We ran LDA on α′-Ag<sub>3</sub>In (+3% uniaxial strain along [001]) (remark: doubtful: the k-mesh, or the interpolation on it, may be too coarse) and found that its strain-induced change in total energy is -0.817 meV atom⁻¹ and its uniaxial stress (tension positive) is 0.402 GPa.

We ran r2SCAN0 on LaSO [Cmce] (+0.75% uniaxial strain along [100]) and found that its calculated energy gap is 3.35 eV. Experimentally, LaSO (Cmce) has an optical gap of 2.56 eV (the onset of absorption within the sulphur pairs, at an unstated temperature, by diffuse reflectance, on a powder).